Computed values

1T-zirconium(IV) telluride | r²SCAN+rVV10 | ΔE_f: -1.06 eV/atom; vs experimental value: formation enthalpy -294.1 kJ/mol (powder, 298.15 K, fluorine combustion calorimetry)
Sc2LiO3 (space group Cmmm, orthorhombic) | DFT (r2SCAN) | mean atomic volume: 10.2 Å^3/atom
TiMo2Si (space group P42/mmc), (211) surface | DFT (r2SCAN) | surface energy γ: 2.62 J/m2
Pd9Ni2MgTe2 (space group P4mm, tetragonal) | DFT-PBEsol (remark: the magnetic order is undecided) | maximum atomic magnetic moment μ_max: 0.88 μB | magnetization: 0.12 T | absolute value of the spin polarization at E_F: 45 % | magnetic energy difference ΔE = E_other − E_FM (lowest-energy other order): 1 meV per magnetic atom
Cr3O5 (space group C2/c, monoclinic) | r²SCANh | maximum atomic magnetic moment μ_max: 2.25 μB | magnetization: 0.00 T | magnetic energy difference ΔE = E_other − E_FM (lowest-energy other order): -2 meV per magnetic atom
manganese dicyanamide (MnC4N6) | DFT (r2SCAN) | maximum atomic magnetic moment μ_max: 4.17 μB | magnetization: 0.00 T | magnetic energy difference ΔE = E_other − E_FM (lowest-energy other order): -13 meV per magnetic atom; vs experimental value: ordered moment 4.61 μB (for Mn, neutron powder diffraction)
TaHf2Ba2TlO9 (space group P-3m1, trigonal) | hybrid DFT (HSE06) | calculated direct gap E_g^dir: 3.75 eV
FeVO4 (space group Cc) | r²SCAN+U | mean atomic volume: 10.4 Å^3/atom; vs experimental value: FeVO4 (Cmcm): volume 11.86 Å³/atom (diffraction)
PtCr3 (space group Pm-3n, cubic) | DFT (r2SCAN) | maximum atomic magnetic moment μ_max: 2.64 μB | magnetization: 0.00 T | absolute value of the spin polarization at E_F: 0.00 % | magnetic energy difference ΔE = E_other − E_FM (lowest-energy other order): -394 meV per magnetic atom
In5Fe4MnO15 (space group Cmcm, orthorhombic) | r²SCAN+U | K_0: 186 GPa
Tc3Ti5Y8O28 (space group R-3m, rhombohedral) | r²SCAN+U | mass density: 5.38 g/cm^3 | formation energy with respect to competing phases: 1 meV per atom
cobalt difluoride (CoF2) (space group P-31m, trigonal) | r²SCAN+U | K_0: 107 GPa; vs experimental value: CoF2 (P42/mnm): bulk modulus 104 GPa (at room temperature, by x-ray diffraction under pressure)